TiAl₂PbO₆ [P3̄m1]
functional: hybrid DFT (HSE06)
calculated band gap: 0.00 eV

AlGaIn₂Se₆ [Cm]
functional: MACE-MPA-0 (machine-learned potential)
lowest zone-centre optic mode frequency (negative when imaginary): 36.67 cm-1

scandium oxide [Pna2₁]
functional: DFT-PBEsol
volume: 12.1 A^3/atom
expt.: Sc2O3 (Ia-3): volume 11.92 Å³/atom (diffraction)

hcp Ir [P63/mmc]
functional: DFT (LDA)
remark: doubtful: it includes the strain energy of another functional's geometry
structural energy difference ΔE relative to the fcc phase: 78.85 meV per atom

Ga₂InNi₆Mn₃ [P3̄m1], -1.2% biaxial strain in the (0001) plane
functional: DFT-PBE
magnetic moment: 1.02 Bohr magnetons per atom

VTiMo₂O₈ [Pmmm]
functional: DFT (r2SCAN)
remark: doubtful: the cell isn't fully relaxed
D(E) averaged from about 0.4 eV below to about 0.4 eV above EF: 0.461 states/eV per atom
spin polarisation of the electronic states near the Fermi level: 31.32 %
maximum site-projected spin moment: 1.426 μ_B

Pb₂SSe [Amm2]
functional: HSE06@PBE
calculated band gap: 1.17 eV
expt.: PbS0.5Se0.5 (alloy, Fm-3m): band gap 0.33 eV (300 K)

KGe3P3 [Pmc21], +2.4% biaxial strain in the (001) plane
functional: DFT (LDA)
length of lattice vector a: 3.700 Å
lattice parameter b: 9.129 Å
unit-cell edge length c: 10.17 Å
calculated density: 3.382 g/cm3
mean nearest-neighbour (NN) spacing: 2.467 Å
shortest center-to-vertex distance in the Ge coordination polyhedron: 2.306 Å

Mn2GeMoO7 [Cm], -2% biaxial strain in the (001) plane
functional: PBE+U
maximum site-projected spin moment: 4.564 μ_B

bcc iron
functional: DFT-PBEsol
magnetic moment: 2.20 Bohr magnetons per atom
expt.: saturation moment per atom 2.216 μB (near 0 K)

NiK₂O₂ [I4/mmm], -3.6% biaxial strain in the (001) plane
functional: DFT-PBEsol
magnetic moment: 0.40 Bohr magnetons per atom

Sn₃TiS₈ [R3̄m], on the lattice of ZrSn3S8
functional: HSEsol
calculated band gap: 1.22 eV